{"formula": "GdYSe2S", "sg": "Cmcm, orthorhombic", "xc": "r2SCAN+rVV10", "net magnetization [μB/atom]": 1.4}
{"formula": "LiCd2AlO4", "sg": "I-4, tetragonal", "xc": "r2SCANh", "net magnetization [μB/atom]": 0.0}
{"formula": "BiMnO3", "sg": "C2/c", "xc": "DFT (PBE)", "net magnetization [μB/atom]": 0.8, "lab value": "saturation moment per atom = 0.78 μB (monoclinic perovskite, ceramic, 5 K, magnetization)"}
{"formula": "ThGeS", "sg": "I4/mmm, tetragonal", "xc": "r2SCAN meta-GGA", "net magnetization [μB/atom]": 0.0}
{"formula": "Cs4CrP3", "sg": "I4/m, tetragonal", "xc": "r2SCAN+rVV10", "net magnetization [μB/atom]": 0.2}
{"formula": "CsBrF", "sg": "I4/mmm, tetragonal", "xc": "r2SCAN+rVV10", "net magnetization [μB/atom]": 0.0}
{"formula": "CsTlI4", "sg": "I4/mcm", "xc": "r2SCAN+rVV10", "net magnetization [μB/atom]": 0.0}
{"formula": "Pd2PtSn", "sg": "P4/mmm", "xc": "r2SCAN meta-GGA", "net magnetization [μB/atom]": 0.0}